DFT results

When trigonal InAlPSb (#156) ((11$\bar{2}$0) in-plane biaxial strain of -3%, no out-of-plane cell relaxation) is calculated with PET-MAD-S 1.6 (machine-learned potential), the strain-induced change in total energy is 22.16 meV atom⁻¹ and the average in-plane stress (tensile positive) is -4.622 GPa.
We ran HSE06 on diamond (C) and found that its calculated minimum direct band gap is 6.977 eV. In experiments on C (Fd-3m), the smallest direct gap is 7.3 eV (diamond, Γ25'v to Γ15c).
When rhombohedral PbCdS$_{2}$ (#166) is calculated with r²SCAN (remark: doubtful: it includes the strain energy of another functional's geometry), the formation enthalpy is -0.67 eV per atom.
When rhombohedral SrPbCl$_{4}$ (#166) (under uniaxial strain of +1.5% in the [11$\bar{2}$0] direction) is calculated with WC, the calculated minimum direct band gap is 4.094 eV.
When rhombohedral NaLiHfMoO$_{6}$ (#146) is calculated with PBEsol, the softest optical mode frequency at q = 0 (negative if unstable) is 119.4 cm⁻¹ and the direction-averaged optical dielectric constant is 5.654.
We ran rigid-ion Morse (force field) on alpha-quartz GeO$_{2}$ (under uniaxial strain of +0.75% in the [11$\bar{2}$0] direction) and found that its volume per atom is 16.8 Å³/atom. Experimentally, unstrained GeO2 (P3221) has a volume of 13.53 Å³/atom (diffraction).
When MnCuZnAl (P4mm) is calculated with r²SCAN, the density of states N(E) averaged over approximately E$_{F}$ ± 0.2 eV is 0.373 states/eV per atom, the avg. Fermi velocity v$_{F}$ is 6.091 10⁵ m/s, the near-E$_{F}$ spin polarization is -4.53 % and the maximum local spin moment is 3.058 μ_B.
When rhombohedral IrCoSi$_{4}$ (#166) (at p = 2 GPa) is calculated with PBE, the density of states N(E) averaged over approximately E$_{F}$ ± 0.2 eV is 0.356 states/eV per atom.
When cubic perovskite cesium cadmium fluoride (-0.8% biaxial strain in the (001) plane) is calculated with HSE06, the calculated minimum direct band gap is 6.825 eV.
When a two-dimensional crystal of AlVTe$_{4}$ is calculated with PBE (remark: not the ground state), the work function φ is 4.87 eV.
When tetragonal Sm$_{2}$CrAlO$_{6}$ (#123) (at p = 4.5 GPa) is calculated with PBE, the unit cell dimension a is 3.766 angstrom, the unit-cell parameter c is 7.568 angstrom, the volumetric mass density is 7.359 g/cm³, the avg. NN distance r$_{NN}$ is 2.030 angstrom and the ⟨d$_{NN}$⟩ (Cr site, 6-fold coordination) is 1.891 angstrom.
When a two-dimensional crystal of NaBiCl$_{4}$ is calculated with PBEsol, the calculated minimum direct band gap is 3.003 eV.
When HfZrSiO6 (P3m1) is calculated with PBEsol, the volumetric mass density is 7.415 g/cm³, the avg. NN distance r$_{NN}$ is 1.994 angstrom, the unit cell dimension a is 3.541 angstrom, the unit-cell parameter c is 8.120 angstrom and the ⟨d$_{NN}$⟩ (Si site, 8-fold coordination) is 2.016 angstrom.
We ran revTPSS on monoclinic Mo$_{2}$Ni$_{3}$Ag$_{3}$ (#6) (applied [010]–[100] shear of +4.5%) and found that its density of states N(E) averaged over approximately E$_{F}$ ± 0.2 eV is 0.829 states/eV per atom.
We ran r²SCAN on MgTiO3 (C2/m) (+1% biaxial strain in the (001) plane) and found that its hole conductivity effective mass (directional harmonic mean) is 2.585 m₀, its strain-induced change in total energy is 1.809 meV atom⁻¹ and its average in-plane stress (tensile positive) is 2.773 GPa.
We ran PBE on trigonal MnFe$_{2}$Ni$_{9}$ (#164) (+1.5% equibiaxial strain in (0001)) and found that its relative change in the (0001) interplanar spacing is -0.817 %.